First-principles data

* trigonal SnBiSe in P3m1, trigonal: mTASK hole effective mass m$_h$* harmonically averaged over directions 0.203 m_0
* monoclinic MgCdZn$_3$Te$_5$ in Cm, monoclinic: DFT (r2SCAN) hole effective mass m$_h$* harmonically averaged over directions 0.270 m_0
* orthorhombic Rb$_3$KNa$_2$Li$_2$Te$_4$ in Fmm2, orthorhombic: SCAN (remark: doubtful) hole effective mass m$_h$* harmonically averaged over directions 1.003 m_0
* monoclinic ZrTeS$_4$ in C2/m, monoclinic, two-dimensional structure, 2 layers: r2SCAN+D3(BJ) hole effective mass m$_h$* harmonically averaged over directions 0.268 m_0
* orthorhombic SrCaMgPBi in Cmc2$_1$, orthorhombic: DFT (PBEsol) hole effective mass m$_h$* harmonically averaged over directions 0.290 m_0
* GaAlSb2 in I-42d: BLYP hole effective mass m$_h$* harmonically averaged over directions 0.097 m_0
* Ba2SiSe5 in Cm: DFT (PBEsol) hole effective mass m$_h$* harmonically averaged over directions 0.694 m_0
* tetragonal In$_3$Al$_2$AsSb$_4$ in I$\bar{4}$m2, tetragonal: r2SCAN+D3(BJ)-ATM hole effective mass m$_h$* harmonically averaged over directions 0.100 m_0
* monoclinic SrAsH in P2$_1$/m, monoclinic: DFT (PBEsol) hole effective mass m$_h$* harmonically averaged over directions 0.234 m_0, shear modulus (VRH average) 22.30 GPa, Hill-averaged Young's modulus 55.70 GPa, ν$_H$ 0.249, polycrystalline longitudinal sound velocity 3.969 km s⁻¹
* Mg3BeC4N8 in I222: DFT (r2SCAN) (remark: doubtful) hole effective mass m$_h$* harmonically averaged over directions 1.387 m_0
* monoclinic V$_2$MnBr$_6$ in C2/m, monoclinic, two-dimensional structure, 2 layers: hybrid DFT (HSE06) (remark: not the ground state; doubtful) hole effective mass m$_h$* harmonically averaged over directions 8.433 m_0
* K5AuP2 in R-3m: mBEEF (remark: doubtful) hole effective mass m$_h$* harmonically averaged over directions 2.772 m_0
* rhombohedral CaBi$_2$O$_4$ in R$\bar{3}$m, rhombohedral, two-dimensional structure, 1 layer: mBEEF hole effective mass m$_h$* harmonically averaged over directions 1.094 m_0
* orthorhombic Al3GaInSb5 in Imm2: PBEsol+D3(BJ) hole effective mass m$_h$* harmonically averaged over directions 0.103 m_0
* monoclinic Sn$_2$SiSe$_2$S$_2$ in Cm, monoclinic: TASK (remark: doubtful: the cells may differ in a second way, such as a distortion that only some of them made, so their differences needn't come from the stated change) hole effective mass m$_h$* harmonically averaged over directions 0.568 m_0
* orthorhombic CsPbBr$_3$ in Cmcm, orthorhombic: DFT (r2SCAN) hole effective mass m$_h$* harmonically averaged over directions 0.653 m_0, shear modulus (VRH average) 7.19 GPa, Hill-averaged Young's modulus 18.92 GPa, ν$_H$ 0.317, polycrystalline longitudinal sound velocity 2.325 km s⁻¹, isotropic aggregate V$_S$ 1.204 km s⁻¹; vs observed: CsPbBr3 (Pnma): hole mass 0.26 m_e (angle-resolved photoelectron spectroscopy), Young's modulus 15.8 GPa
* orthorhombic TaNbSbO$_7$F in Amm2, orthorhombic: hybrid DFT (HSE06) (remark: doubtful) hole effective mass m$_h$* harmonically averaged over directions 2.057 m_0
* rhombohedral RbBrF$_2$ in R$\bar{3}$m, rhombohedral: r2SCAN+D3(BJ) hole effective mass m$_h$* harmonically averaged over directions 2.765 m_0
* CdI4Pb in C2/m, monoclinic, two-dimensional (2D) nanosheet, 1 layer: r2SCAN+D3(BJ) hole effective mass m$_h$* harmonically averaged over directions 0.832 m_0
* monoclinic Sr8BiSb2AsBr4 in Pm, no. 6: DFT (PBEsol) hole effective mass m$_h$* harmonically averaged over directions 0.443 m_0, E$_{mix}$ (ref. Sr$_4$SbAsBr$_2$ and Sr$_4$BiSbBr$_2$, both P21/m) 3.456 meV per atom
* monoclinic Sb$_6$S$_4$Te$_5$ in Cm, monoclinic, two-dimensional structure, 1 layer: r2SCAN+rVV10+SOC hole effective mass m$_h$* harmonically averaged over directions 0.459 m_0
* HgAlGa3Sb4Te in Pm: DFT (r2SCAN) hole effective mass m$_h$* harmonically averaged over directions 0.076 m_0, E$_{mix}$ (ref. HgGa$_4$Sb$_4$Te and HgAl$_4$Sb$_4$Te, both R3m) -0.811 meV per atom
* trigonal NiRe$_2$O$_8$ in P$\bar{3}$m1, trigonal, two-dimensional structure, 1 layer: HISS hole effective mass m$_h$* harmonically averaged over directions 2.111 m_0, maximum spin magnetic moment on a single atom 1.787 Bohr magnetons
* orthorhombic Ca$_3$SiO in Imma, orthorhombic: mTASK hole effective mass m$_h$* harmonically averaged over directions 0.193 m_0